Crystal & Space group & Case & Method & Remark & Calculated band gap [eV] & expt. \\
\hline
Ge1 O5 Sb2 & Cmc21 & - & r²SCAN+D3(BJ) & - & 2.87 & - \\
Hf6TaNbAl4 & C2/m & - & hybrid DFT (HSE06) & - & 0.00 & - \\
InAlN2 & R-3m & at 12 GPa & hybrid DFT (HSE06) & - & 3.61 & Al0.5In0.5N (alloy, wurtzite, P63mc): optical gap 2.56 eV (film, sputtered on sapphire, degenerate n-type 10^20-10^21 cm-3, Burstein-Moss shifted) \\
As2 Ga4 In1 P3 & I-4m2 & - & B1WC & - & 1.64 & - \\
Li1 Rb1 Se1 & P4/nmm & - & DFT (PBEsol) & - & 2.37 & - \\
K2ZnSe2 & Ibam & - & DFT (r2SCAN) & - & 2.79 & band gap 3.4 eV (powder, diffuse reflectance) \\
Fe1 Se3 Ta1 & P21/m & - & HSE12 & not the ground state & 0.00 & - \\
Fe2 Ni3 & I4/mmm & - & PBEsol+SOC & - & 0.00 & - \\